Simulation summary

Calculations on CuLuSrS3 in Cmcm with r2SCAN yield a formation energy per atom of -1.9 eV atom⁻¹. With r2SCAN, we obtain for orthorhombic erbium nickelate a volume of 10 Å³/atom. Measurements on ErNiO3 (P21/c) find a volume of 10.52 Å³/atom (diffraction). With r2SCAN, we obtain for AlFeMn2 in Imm2 a shear elastic modulus of 77 GPa and a Young's modulus E of 186 GPa. Calculations on stannite copper cadmium germanium selenide with HSE06 yield a computed minimum direct band gap of 0.85 eV. As measured, Cu2CdGeSe4 (I-42m) has a band gap of 1.29 eV (α, stannite type). Calculations on WTa in Cmmm with RPBE yield a RPBE-calculated oxygen adsorption energy ΔE_O* of -1.87 eV, a RPBE-calculated carbon adsorption energy ΔE_C* of 0.73 eV and a DFT-RPBE ΔΔE_ads(C − O) of 2.61 eV. Calculations on tetragonal perovskite strontium hafnate with HSE06 yield a computed E_gap of 5.8 eV. In the lab, SrHfO3 (cubic perovskite, Pm-3m) shows a band gap of 6.1 eV. Calculations on CdTl2Te2 in Ibam with an optimally tuned hybrid (PBE-based) yield a tuned short-range Fock exchange fraction α of 27.8 % and a spread of the Wannier function used for tuning of 5.92 Å². With HSE06, we obtain for Rh15NbCo8S32 in Cm a computed E_gap of 0.5 eV. Calculations on Ba5P2O2 in Ima2 with r2SCAN yield a high-frequency dielectric constant ε_∞ (r2SCAN) of 6.23. Calculations on ordered GeTe0.8Se0.2 in I4/mmm with HSE06+D3 yield a formation energy per atom of -0.1 eV atom⁻¹. With r2SCAN, we obtain for a (010) slab of Ti3Si4 in Cmcm a surface energy per unit area of 1.4 J m-2. Calculations on Pb7GeO16 in Immm with HSE06 yield a computed E_gap of 0.2 eV. Calculations on Ti2Ga2O7 in P21/c with r2SCAN yield a formation energy per atom of -2.7 eV atom⁻¹. Calculations on HfLaSbO6 in P312 with HSE06 yield a computed minimum direct band gap of 5.25 eV. With r2SCAN, we obtain for the (103) surface of Pd3Cu2 in P4/mmm an E_vac − E_F of 4.9 eV. Calculations on Sn7Ge16RuO48 in P1 with r2SCAN yield a formation energy per atom of -1.7 eV atom⁻¹. Calculations on SrAl2Sb2O7 in R-3 with HSE06 yield a computed minimum direct band gap of 4.75 eV. With r2SCAN+rVV10, we obtain for K8Pb3ZnCl16 in C2/m a magnetic moment of 0.0 μB/atom. With r2SCAN, we obtain for Cu4La3Ge4 in Immm a formation energy per atom of -0.7 eV atom⁻¹. Calculations on MgAl2SiN4 in I-42m with the study of doping limits (r2SCAN, against HSE06's band edges) yield an n-type pinning energy below the CBM of 0.00 eV, a p-type doping limit above the VBM of 1.95 eV and a minimum of the electron and hole doping limits of 0.00 eV. With r2SCAN, we obtain for a (010) slab of Al2Ba3Ge3 in Cmcm a surface energy per unit area of 0.3 J m-2. With HSE06, we obtain for InCdAgS3 in Cm a computed minimum direct band gap of 1.25 eV and a computed E_gap with SO coupling of 1.25 eV. Calculations on a (131) slab of Zr6N5 in C2/m with r2SCAN yield an E_vac − E_F of 2.6 eV. With r2SCAN, we obtain for ordered Mg0.25Zn0.75Se in I-42m a volume of 24 Å³/atom.